Computed values

Compound & Space group & System & Method & Volume [A^3/atom] & experiment \\
\hline
CuAu-type copper indium disulfide & - & +3% (110) biaxial strain & hybrid DFT (HSE06) & 21.9 & unstrained CuInS2 (I-42d): volume 21.04 Å³/atom (diffraction) \\
HfInN2 & P4/mmm & - & DFT (PBEsol) & 12.3 & - \\
MgZn$_{5}$S$_{2}$Se$_{4}$ & Cm & ε_[001] = -0.5%, uniaxial & DFT (r2SCAN) & 22.2 & - \\
ScPd$_{5}$Si & P4/mmm & - & PET-MAD-S 1.6 (machine-learned potential) & 15.5 & - \\